Crystal; Symmetry; measured; Method; Average volume per atom [Å³ per atom]
PbCdSe2; P-6m2; -; DFT-LDA; 31.9
indium antimonide; -; volume = 33.98 Å³/atom (diffraction); r2SCAN meta-GGA; 34.9